[r2SCAN] trigonal AlGaPSb [P3m1, No. 156], [0001], [11-20] shear strain component = +2.25%: lowest zone-center optical phonon frequency (negative if imaginary) = 57.13 cm⁻¹
[PET-MAD-S 1.6 (machine-learned potential)] MgSn3C [Pm-3m]: volume per atom = 22 A^3/atom
[SCAN] tetragonal calcium indate [I4/mmm, No. 139]: formation energy per atom = -2.1 eV atom⁻¹
[N12] trigonal Cu2CrGaO4 (copper chromium gallium oxide) [P-3m1, No. 164], parallel spin configuration (remark: doubtful: the cell isn't fully relaxed): magnetization M = 0.4 μB/atom
[PBEsol] monoclinic Fe2Pt intermetallic [C2/m, No. 12], pressure: 6 GPa: length of lattice vector a = 8.889 angstrom, cell parameter along the b axis = 2.747 angstrom, length of lattice vector c = 6.553 angstrom, crystal density = 13.62 g/cm^3, mean nearest-neighbour distance = 2.469 angstrom, shortest center-to-vertex distance in the Fe coordination polyhedron = 2.406 angstrom
[MACE-MPA-0 (machine-learned potential)] trigonal CdSnCl6 (cadmium tin chloride) [P312, No. 149]: volume per atom = 26 A^3/atom
[r2SCAN] In2BiAs [P-4m2], on the lattice of In2BiSb: mean nearest-neighbour distance = 2.843 angstrom, ⟨dNN⟩ (As site, 4-fold coordination) = 2.800 angstrom
[SCAN] tetragonal BCIn2Ni2Rh4 [I4/mmm, No. 139] (remark: doubtful: it includes the strain energy of another functional's geometry): formation energy per atom = -0.3 eV atom⁻¹
[r2SCAN-L] orthorhombic RuIrCu2Al2 intermetallic [Fmm2, No. 42]: formation energy per atom = -0.1 eV atom⁻¹
[PBEsol] tetragonal PtPdLiGa intermetallic [P4mm, No. 99]: volume per atom = 13 A^3/atom
[r2SCAN] Cs2NiBr5 [P4/mmm]: volume per atom = 37 A^3/atom
[HSE06] orthorhombic Mo2WPt6Cu3 intermetallic [Cmmm, No. 65]: calculated energy band gap = 0.0 eV
[PBEsol] Ni2In-type Mn2Sn [P63/mmc], spins ferromagnetic: mean density of states in a window of roughly ±0.4 eV centred on EF = 0.843 states/eV per atom, spin polarization near EF = -29.80 %, maximum local spin moment = 2.952 Bohr magnetons
[PET-OMAD-S (machine-learned potential)] Ruddlesden-Popper Ba2SnO4 [I4/mmm]: volume per atom = 16 A^3/atom [measured: volume 16.17 Å³/atom (diffraction)]
[PET-MAD-S 1.6 (machine-learned potential)] tetragonal magnesium orthogermanate [I-42d, No. 122], under biaxial strain of -1.5% in the (001) plane: E_strained − E_unstrained = 2.119 meV/atom, average in-plane stress (σxx + σyy)/2 (tensile > 0) = -1.803 GPa
[PBEsol] Mg2Fe10As3P [C2]: mean density of states in a window of roughly ±0.4 eV centred on EF = 0.978 states/eV per atom, spin polarization near EF = -41.32 %, maximum local spin moment = 2.348 Bohr magnetons
[LDA] cubic NbRuCo4 intermetallic [F-43m, No. 216] (remark: doubtful): magnetocrystalline anisotropy energy E_MCA (positive favors an easy axis) = 0.000 meV/atom, E_MCA/V (easy axis positive) = 0.000 MJ/m³, local orbital moment on the most magnetic species = 0.052 Bohr magnetons
[revM06] rhombohedral CeFN [R-3m, No. 166], [1-100], [0001] shear strain component = +5.4%: calculated energy band gap = 4.3 eV
[HISS] cubic LiLuNiGe (lithium lutetium nickel germanide) [F-43m, No. 216]: calculated energy band gap = 0.8 eV
[PBEsol] monoclinic AlAsS2 [P2/c, No. 13]: mean density of states in a window of roughly ±0.2 eV centred on EF = 0.159 states/eV per atom
[HSE06] Al6N4PAs [P3m1]: mean density of states in a window of roughly ±0.4 eV centred on EF = 0.049 states/eV per atom
[HLE17] trigonal PbS5SeZn5 [P3m1, No. 156]: orientationally averaged effective hole mass (harmonic average) = 0.720 m0
[PBEsol] cubic Co2AgS4 (cobalt silver sulfide) [Fd-3m, No. 227], pressure: 5 GPa: volume per atom = 15 A^3/atom
[PBEsol] Fe2AlGe [Pmmm], P4/mmm order with 33% unlike pairs: volume per atom = 11 A^3/atom